crystal; space group; system; theory; result; measured
trigonal Be₆S₅O; P31m, trigonal; -; r²SCAN; "lattice constant a 5.743 Å; lattice constant c 5.438 Å; density 2.463 g/cm³; mean distance to the nearest neighbour 1.920 Å; shortest distance from Be to its first shell of neighbours 1.718 Å; longest distance from Be to its first shell of neighbours 2.077 Å"; -
monoclinic BeCuGaSe₃ (beryllium copper gallium selenide); Cm, monoclinic; -; r²SCAN; "lattice constant a 12.74 Å; lattice constant b 3.842 Å; lattice constant c 5.483 Å; density 5.194 g/cm³; mean distance to the nearest neighbour 2.287 Å; β of the conventional cell 115.4 °"; -
rhombohedral B₄N₂PAs; R3m, rhombohedral; under uniaxial strain of -1% in the [0001] direction; HSE06; "lattice constant a 2.959 Å; lattice constant c 28.67 Å; density 4.061 g/cm³; mean distance to the nearest neighbour 1.700 Å; shortest distance from As to its first shell of neighbours 1.896 Å; longest distance from As to its first shell of neighbours 2.036 Å"; -
tetragonal V-W compound VW₂; I4/mmm, tetragonal; -; r²SCAN; "lattice constant a 3.106 Å; lattice constant c 9.285 Å; density 15.52 g/cm³; mean distance to the nearest neighbour 2.676 Å; shortest distance from V to its first shell of neighbours 2.676 Å; longest distance from V to its first shell of neighbours 2.676 Å"; -
monoclinic ScAl₃N₄ (scandium aluminum nitride); Pm, monoclinic; biaxially strained by +3% in the (100) plane; r²SCAN; "lattice constant a 4.883 Å; lattice constant b 3.298 Å; lattice constant c 5.780 Å; density 3.246 g/cm³; mean distance to the nearest neighbour 1.916 Å; shortest distance from N to its first shell of neighbours 1.862 Å"; -
Sr2Hf3O8; C2/m; at 1.5 GPa; r²SCAN; "lattice constant a 11.79 Å; lattice constant b 6.496 Å; lattice constant c 5.436 Å; density 7.159 g/cm³; mean distance to the nearest neighbour 2.120 Å; shortest distance from Hf to its first shell of neighbours 2.033 Å"; -
triclinic RhO₂F₆; P1̄, triclinic; at 2 GPa; rVV10; "lattice constant a 4.738 Å; lattice constant b 4.899 Å; lattice constant c 4.954 Å; density 3.745 g/cm³; mean distance to the nearest neighbour 1.723 Å; shortest distance from Rh to its first shell of neighbours 1.872 Å"; -
orthorhombic potassium cyanide; Pmmn, orthorhombic; -; r²SCAN; "lattice constant a 4.200 Å; lattice constant b 6.082 Å; lattice constant c 5.302 Å; density 1.597 g/cm³; mean distance to the nearest neighbour 1.729 Å; shortest distance from C to its first shell of neighbours 1.169 Å"; "a = 4.192 Å (5 K, neutron powder diffraction, on the paper's own axes); KCN (Fm-3m): density = 1520 kg/m³ (289 K)"